First-principles data

Within PW91, ordered Sn0.5Si0.5O2 in I-4, #82 is found to have a V/N of 18 Å³ per atom.

ordered In0.25Ga0.5Al0.25As in Pm, #6 was studied in LDA, where its directional harmonic mean hole mass ⟨1/m_h*⟩⁻¹ equals 0.084 m0.

Within MACE-MPA-0 (machine-learned potential), a sheet of CoCl2 (remark: without LO-TO splitting) is found to have a highest Γ-point phonon frequency of 215 cm⁻¹.

Within PBEsol, ordered Ti0.75Zr0.25Si2 in Cm, #8 is found to have a ΔH_f of -0.7 eV atom⁻¹.

NiLuP in P6_3/mmc, #194 was studied in PBE, where its ΔH_f equals -1.2 eV atom⁻¹.

HfZr3O8 in Amm2 (-2% biaxial strain in the (001) plane) was studied in r2SCAN (remark: doubtful), where its directional harmonic mean hole mass ⟨1/m_h*⟩⁻¹ equals 1.234 m0.

Within LDA, TaAsCl in P-6m2, #187 (P-6m2-ordered, unlike-pair fraction 0%) is found to have a DOS within ~0.4 eV of E_F of 0.499 states/eV per atom.

delta-TaN in Fm-3m was studied in PBEsol (remark: doubtful), where its ΔH_f equals -1.0 eV atom⁻¹. Experiment gives TaN (B35 type, P6/mmm) a formation enthalpy of -59 kcal/mol, or -1.28 eV/atom (298 K).

Within SevenNet-0 (machine-learned potential), Sb2TaOsO8 in I-4, #82 is found to have a ΔH_f of -1.5 eV atom⁻¹.

Within PBE, MgGa2Se4 in I-42m is found to have a V/N of 26 Å³ per atom.

Sc2GeSiO7 in Cm, #8 (under biaxial strain of +2.4% in the (010) plane, other dimensions fixed) was studied in PBEsol, where its electron effective mass equals 2.48 m0.

ordered Ta0.5Nb0.5C in P3m1, #156 (lattice fixed to that of TaNbN2) was studied in PBE, where its mean nearest-neighbour distance equals 2.204 angstrom and its average distance from the C site to its 6 nearest neighbors equals 2.211 angstrom.

Within LDA, Na2Cs2OBr2 in I4/mmm, #139 is found to have an electron effective mass of 0.35 m0.

hcp cobalt (under biaxial strain of +3.6% in the (0001) plane, other dimensions fixed) was studied in r2SCAN, where its DOS within ~0.2 eV of E_F equals 0.855 states/eV per atom, its spin polarisation near the Fermi level equals -70.31 %, its maximum local spin moment equals 1.872 μB, its energy relative to the unstrained structure equals 40.12 meV/atom and its average in-plane stress (tensile positive) equals 15.30 GPa. As measured, unstrained Co (P63/mmc) has an ordered moment of 1.71 μB (powder, for Co).

Within SCAN, gallium arsenide (GaAs) is found to have a directional harmonic mean hole mass ⟨1/m_h*⟩⁻¹ of 0.089 m0. As measured, GaAs (F-43m) has a hole mass of 0.47 m_e (zincblende, 300 K).

Ni2Co3Fe5 in Cmmm, #65 (under biaxial strain of +2% in the (001) plane, other dimensions fixed) was studied in PBEsol, where its DOS within ~0.2 eV of E_F equals 1.058 states/eV per atom, its spin polarisation near the Fermi level equals -62.87 %, its maximum local spin moment equals 2.604 μB and its average in-plane stress (tensile positive) equals 7.191 GPa.

antiperovskite Ca3GeN was studied in SevenNet-0 (machine-learned potential), where its V/N equals 23 Å³ per atom. Experiment gives Ca3GeN (Pm-3m) a volume of 21.53 Å³/atom (diffraction).

2H-tungsten diselenide (+3.6% equibiaxial strain in (0001)) was studied in LDA, where its lowest optical-branch frequency at the BZ center (negative for an imaginary mode) equals 23.43 cm⁻¹.

An isolated sheet of GeBi2Te4 (uniaxially strained by -1% along a shortest lattice vector) was studied in PBE0@PBE, where its calculated lowest direct band-gap energy E_dir equals 1.512 eV.

An isolated sheet of ordered W0.5Mo0.5SSe (uniaxially strained by +3.2% along a shortest lattice vector) was studied in Stillinger-Weber (force field) (remark: without LO-TO splitting), where its highest Γ-point phonon frequency equals 466 cm⁻¹.

Within r2SCAN, Cu2ZnCa3O6 in P2/m, #10 (lattice fixed to that of Ca3CdCu2O6) is found to have a DOS within ~0.4 eV of E_F of 0.149 states/eV per atom.

Pb5SSe2Te2 in Imm2 was studied in revPBE, where its V/N equals 33 Å³ per atom.

An isolated sheet of ordered Hf0.5Zr0.5SSe (+2% equibiaxial in-plane strain) was studied in PET-OMat-S+D3(BJ) (machine-learned potential), where its energy relative to the unstrained structure equals 8.100 meV/atom and its mean in-plane stress (σ_xx + σ_yy)/2 (negative in compression) equals 1.603 N/m.

Within PBEsol, AlPtCo2 in Pmmm, #47 (-1.6% equibiaxial strain in (100)) is found to have a cell parameter a of 2.687 angstrom, a unit cell dimension b of 3.538 angstrom, a lattice parameter c of 5.049 angstrom, a density ρ of 11.76 g/cm³, a mean nearest-neighbour distance of 2.469 angstrom and a shortest bond length from Co to its first coordination sphere of 2.414 angstrom.